Calculated properties

crystal	space group	system	functional	remark	result	measured
YAg5	C2/m, No. 12	-	r2SCAN	-	formation energy -0.11 eV per atom	-
Hf3Sn5C4S2O2	Pm	-	MACE-MPA-0 (machine-learned potential)	doubtful: it relaxed to a cell whose proportions differ from the given one's by over 8%	formation energy -0.43 eV per atom	-
NiSbSn	R-3m, No. 166	-1.5% biaxial strain in (0001), no Poisson relaxation	rMS-RPBEl	-	density of states within about 0.2 eV of the Fermi level 0.502 states/eV per atom	-
TiCu4	I4/m	+3% biaxial strain in the (001) plane	BLYP	-	density of states within about 0.2 eV of the Fermi level 0.507 states/eV per atom	-
Ca2Ti2As2OCl2	I4/mmm	-1.5% biaxial strain in the (001) plane	r2SCAN	-	computed band gap 0.00 eV	-
YW4Cu3O12	Im-3, No. 204	-	PBEsol	-	Poisson's ratio (Hill average) 0.414	-
V2CrRh9	P4/mmm, No. 123	keeping the V2CrCo9 lattice	r2SCAN	-	magnetic moment 0.11 μB per atom	-
CaSn2O5	C2/c, No. 15	-	PBEsol+D3	-	volume 13.9 Å³ per atom	-
CsTiS2	R3m	-	MACE-MPA-0 (machine-learned potential)	-	elastic constant C44 28.40 GPa; Poisson's ratio (Hill average) 0.271; longitudinal speed of sound in a polycrystal 4.440 km/s; transverse speed of sound in a polycrystal 2.488 km/s; elastic Debye temperature 285.3 K	-
Nb2MoAl12	Cm, No. 8	uniaxial [010] strain of -1%	PBEsol	-	density of states within about 0.4 eV of the Fermi level 0.462 states/eV per atom; energy relative to the unstrained cell 1.061 meV/atom; uniaxial stress, positive in tension -1.887 GPa	-
Y2Cr2C3	C2/m, No. 12	biaxially strained by +1% in the (001) plane	r2SCAN	-	density of states within about 0.2 eV of the Fermi level 0.640 states/eV per atom; energy relative to the unstrained cell 2.299 meV/atom; mean in-plane stress, positive in tension 2.631 GPa	-
Ta2Nb2VC5	R3m	-0.75% biaxial strain in the (0001) plane	r2SCAN	-	lattice constant a 3.109 Å; lattice constant c 38.27 Å; density 10.24 g/cm³; mean distance to the nearest neighbour 2.187 Å; shortest distance from Nb to its first shell of neighbours 2.208 Å; longest distance from Nb to its first shell of neighbours 2.241 Å	-
Hf3VO8	Pm	-	PET-OMat-S (machine-learned potential)	doubtful; without LO-TO splitting	highest zone-center phonon 958 cm⁻¹	-
inverse perovskite Sc3InN	-	uniaxial [001] strain of +1.5%	PBEsol	-	volume 17.4 Å³ per atom	unstrained Sc3InN (Pm-3m): volume = 17.60 Å³/atom (diffraction)
Mg3Cd2HgSe6	P3m1	-	SG4	-	volume 27.3 Å³ per atom	-
LaYSbAs	R3m, No. 160	-	PBEsol	-	formation energy -1.38 eV per atom	-